DFT results

Formula, Space group, System, measured, Theory, Remark, Result
NbTiMo2Si8, "Pm, #6", -, -, DFT-r2SCAN, -, crystal density 5.479 g/cc; ⟨dNN⟩ 2.535 Å; lattice parameter a 6.752 Å; unit-cell parameter b 3.802 Å; c-axis length 6.792 Å; lattice angle β of the conventional cell 104.3 degrees
Cd2AsCl, "R3m, #160", -, -, r2SCAN+D3(BJ), -, calculated Eg 0.00 eV
ordered BaZr0.5Ti0.5O3, "P4/mmm, #123", at 5 GPa, -, rigid-ion Morse (force field), -, cell volume per atom 13.5 Å^3/atom
2H-SnS2, P-3m1, "-3.6% biaxial strain in the (0001) plane, other dimensions held", -, revPBE+D3(BJ), -, elastic strain energy 32.83 meV per atom; mean in-plane stress σ∥ (positive = tensile) -7.377 GPa
Y3AlO6, "Cm, #8", -, -, MACE-MPA-0 (machine-learned potential), -, frequency of the lowest Γ-point optical mode (negative values denote imaginary frequencies) 94.23 1/cm
tetragonal BaTiO3, P4mm, -, "highest zone-centre phonon = 515 cm⁻¹ (single crystal, Raman)", DFT-r2SCAN, without LO-TO splitting, ω_max(Γ) 552 1/cm
ZrCo2, "Fd-3m, #227", -, -, SevenNet-0 (machine-learned potential), -, frequency of the lowest Γ-point optical mode (negative values denote imaginary frequencies) 95.81 1/cm
NiRu, "P4/mmm, #123", -, -, MACE-MPA-0 (machine-learned potential), -, Voigt–Reuss–Hill shear modulus 112.0 GPa; Young's modulus E in the Hill approximation 292.9 GPa; C11 379.5 GPa; C12 189.4 GPa; C13 203.5 GPa; C33 333.3 GPa
SbI3Cl8, "P-1, #2", +0.5% uniaxial strain along [100], -, optB88-vdW, doubtful, directional harmonic mean hole mass ⟨1/mh*⟩⁻¹ 3.097 mₑ
ε-FeSi, "P213, #198", -, "band gap = 0.06 eV (cubic, approximate, below 100 K; gap closes at higher temperature)", WC, doubtful: the gap is so narrow that the bands may be crossed or inverted, calculated Eg 0.14 eV
RuNi2Ga, "Fm-3m, #225", -, -, MACE-MPA-0 (machine-learned potential), -, frequency of the lowest Γ-point optical mode (negative values denote imaginary frequencies) 130.2 1/cm
HfZr2GeO8, "Imm2, #44", -, -, DFT-PBE, -, directional harmonic mean hole mass ⟨1/mh*⟩⁻¹ 1.897 mₑ
FePt2Ni, "P4/mmm, #123", -, -, WC, -, net magnetic moment μ 1.16 μB/atom
MgCdPI, "P3m1, #156", +0.5% biaxial strain in the (0001) plane, -, DFT-HSE06, -, calculated Eg^dir 1.169 eV
Ag5MnO4, "Pmn21, #31", -, -, PBE+U, -, net magnetic moment μ 0.40 μB/atom
PbS, F-43m, -, -, DFT-PBEsol, doubtful: the cell is unstable against strain in DFT, C11 40.65 GPa; C12 38.44 GPa; C44 -8.16 GPa